Computed values

According to PBE, HfZr₃N₄ (Pm3̄m) has a bulk modulus B0 of 256 GPa.
According to vdW-DF, Si incorporated on the B sublattice (next to 5 B and 1 P) in boron subphosphide (R3̄m) (1/24 substitution) (remark: doubtful: it includes the strain energy of another functional's geometry) has a substitution energy of 3.87 eV.
At the r²SCAN level, As incorporated on the Te sublattice in tin ditelluride (Pa3̄) (1/16 substitution) (remark: doubtful: it includes the strain energy of another functional's geometry) shows a substitution energy of 0.11 eV.
According to PBE, the (112̄0) face of Hg₂SSe (P3m1) (4.3-Å-thick slab) has a valence band maximum below the vacuum level of 5.50 eV.
According to PBEsol, a neutral Ta-on-W antisite defect in TaWMoP₃ (P3m1) (pure-element reservoirs, 24-atom supercell) has a formation enthalpy of -1.04 eV.
According to PBE, Rb₂NiO₂ (I4/mmm) has a total magnetic moment per atom of 0.40 μ_B/atom.
At the PBE+D4 level, the (010) face of monoclinic sodium hydroxide (15.2-Å-thick slab) shows a valence band maximum below the vacuum level of 3.94 eV.
According to r²SCAN, Ga incorporated on the Zn sublattice in ThCr2Si2-type BaZn₂P₂ (10% Ga-doped) has a DOS near EF (about ±0.4 eV) of 0.130 states/eV per atom.
According to PBEsol, a neutral Sb vacancy in AlBNSb (R3m) (28-atom cell) has a DOS near EF (about ±0.4 eV) of 0.111 states/eV per atom.
At the PBE level, InGaSb2 (P3m1) shows a ΔHf of -0.11 eV/atom.
At the HSE03 level, a neutral P-on-Mn antisite defect in a sheet of manganese phosphorus trisulfide (periodic cell with 30 atoms) (remark: not the ground state) shows a net spin magnetic moment per cell of 24 μB and a largest local spin magnetic moment μ_spin of 4.442 μB.
According to PET-OMat-S (machine-learned potential), the (001) face of PdNiGeSi (P2₁/m) (6.0-Å-thick slab) has a surface energy σ of 1.04 J/m².
According to LDA, Au incorporated on the Pt sublattice (6-fold site) in Pt₂HgSe₃ (P3̄m1) (12.5% Au-doped) has a DOS near EF (about ±0.4 eV) of 0.216 states/eV per atom.
At the r²SCAN level, the (112̄0) face of CdZnSe₂ (R3m) (4.1-Å-thick slab) shows a theoretical band-gap energy of 2.54 eV. When bulk CdZnSe2 (alloy, F-43m) is measured, the band gap is 2.1 eV (experimental value quoted from Adachi's 2009 compilation).
At the WC level, TiBiFeRuO₆ (R3) shows a largest local spin magnetic moment μ_spin of 3.613 μB and an energy relative to the composition-weighted average of TiBiRu₂O₆ and TiBiFe₂O₆ in their R3 forms of -18.42 meV/atom.
At the PBE level, Pd substituting for Co in fluorite-type CoSi2 (Fm-3m) (1 in 8) shows a DOS near EF (about ±0.4 eV) of 0.321 states/eV per atom.